[hybrid DFT (HSE06)] CaInI₃ (Cmcm, #63): theoretical band gap = 3.5 eV
[hybrid DFT (HSE06)] Li2SbF5 (Cm): theoretical band gap = 6.5 eV
[hybrid DFT (HSE06)] SnTe (Pnma, #62): theoretical band gap = 0.5 eV [observed: SnTe (NaCl type, Fm-3m): band gap = 0.18 eV (at L)]
[DFT (r2SCAN)] quaternary Heusler MnCoNiSn: theoretical band gap = 0.0 eV
[GW (G0W0@HSE06)] In₄SnO₇ (Pmn2₁, #31): theoretical band gap = 3.0 eV
[GW (G0W0@r²SCAN)] PbTi₂O₆ (C2/m, #12): theoretical band gap = 2.4 eV
[hybrid DFT (HSE06)] Y₃Pd₂Ga₉ (Immm, #71): theoretical band gap = 0.0 eV
[HSE06 with spin-orbit coupling] SrAgAs (P6₃/mmc, #194): theoretical band gap = 0.3 eV
[hybrid DFT (HSE06)] Sn₂Te₃ (R3̄m, #166): theoretical band gap = 0.0 eV
[DFT (r2SCAN)] Rb₃OCl (Pnma, #62): theoretical band gap = 1.8 eV
[G0W0 with spin-orbit coupling] CdIn₄Sb₄S (Cm, #8): theoretical band gap = 0.2 eV
[hybrid DFT (HSE06)] Ba₂CaO₃ (Fddd, #70): theoretical band gap = 3.5 eV
[DFT (r2SCAN)] V₅Sb₄ (I4/m, #87): theoretical band gap = 0.0 eV
[hybrid DFT (HSE06)] B20 RuGe (P2₁3, #198): theoretical band gap = 0.6 eV [observed: band gap = 0.15 eV (B20 cubic, ceramic, electrical resistivity)]
[hybrid DFT (HSE06)] Rb₂Se₂ (P6̄2m, #189): theoretical band gap = 1.9 eV
[optB86b-vdW] Ag₂HgSnTeSe₃ (Cm, #8): theoretical band gap = 0.0 eV